Computed values

Formula, Symmetry, System, Method, Remark, Result, lab value
Si4C3Ge, Amm2, "C_i⁰ defect, 48-atom cell, from the pure elements", DFT-PBEsol, -, formation enthalpy 1.8 eV, -
Sn2SSe, Amm2, "sheet, 1 layer", rev-vdW-DF2, doubtful, E_vac − E_CBM 3.5 eV, -
Zn3SeTe2, I-4m2, "Se_Zn⁰ defect (next to 4 Te), 30-atom cell", DFT-PBEsol, -, mean radial shift ⟨Δr⟩ of the defect's first neighbours (negative if inward) 0.173 Å; maximum host-atom displacement 0.298 Å, -
Pt2SSe3, Cm, "freestanding sheet, 1 layer", r2SCAN+D3(BJ), doubtful, E_vac − E_CBM 4.6 eV, -
Mg3Cd3Zn6Se11S, P31m, -, PET-MAD-S 1.6 (machine-learned potential), -, "Voigt–Reuss–Hill shear modulus 20.93 GPa; E_VRH 55.53 GPa; highest Gamma-point phonon wavenumber of the calculated cell 337.9 1/cm; formation energy referenced to the P3m1 phases of MgCdZn2S4 and MgCdZn2Se4 4.775 meV/atom; polycrystalline Poisson's ratio ν (Hill average) 0.327; speed of sound (longitudinal, polycrystalline) 4.139 km/s", -
In2Ga4As5Sb, P3m1, "Si substituting for As (site 3 of 5), 6.67% Si", DFT-PBEsol, "doubtful: the moment doesn't fit the electron count, so bands are partly filled on this k-mesh", total spin magnetic moment of the cell 0.631 Bohr magnetons; maximum local spin moment 0.045 Bohr magnetons, -
Ti3CN2(0 0 1) surface, Immm, 4.5 Å film, WC, -, D(E) averaged from about 0.2 eV below to about 0.2 eV above E_F 0.299 states/eV per atom, -
PbSnSTe, R3m, "(11-20) surface, 6.6 Å film", DFT (LDA), -, theoretical energy band gap 0.2 eV, -
tetragonal scheelite BiVO4(0 0 1) surface, I4_1/a, 8.7 Å film, DFT-r2SCAN, doubtful, shortest interatomic contact 1.675 Å, -
MoS2 (molybdenum sulfide), -, "P_S defect in a sheet, 1 in 24", DFT-PBEsol, -, ΔE_sub 2.1 eV, -
Ga4B2P5Sb, P3m1, "v_Ga⁰ defect (site 1 of 4), 36-atom cell", r2SCAN+D3(BJ)-ATM, -, D(E) averaged from about 0.4 eV below to about 0.4 eV above E_F 0.154 states/eV per atom, -
CaCu5-type LaNi5, -, -, DFT (LDA), -, mean atomic volume 13 Å³ per atom, volume = 14.42 Å³/atom (diffraction)
Al4AsP3O16, I-4, -, MACE-MPA-0+D3(BJ) (machine-learned potential), -, Voigt–Reuss–Hill shear modulus 20.40 GPa; E_VRH 45.24 GPa; elastic stiffness c11 38.12 GPa; elastic stiffness c12 -1.36 GPa; elastic stiffness c13 13.69 GPa; elastic stiffness c33 57.30 GPa, -
MgO (magnesium oxide), -, "(0 0 1) surface plane, 12.6 Å film", DFT-PBE, -, theoretical minimum direct energy gap 3.706 eV, "bulk MgO (rock-salt, Fm-3m): band gap = 7.8 eV (approximate)"
NbPdSi (niobium palladium silicide), Pnma, -, DFT-PBEsol, -, enthalpy of formation -0.8 eV per atom, -
W2TeSSe2, Pm, -, r2SCAN+rVV10, -, mean interatomic distance between sulfur and its 3 nearest neighbouring atoms 2.432 Å; mean interatomic distance between tellurium and its 3 nearest neighbouring atoms 2.713 Å, -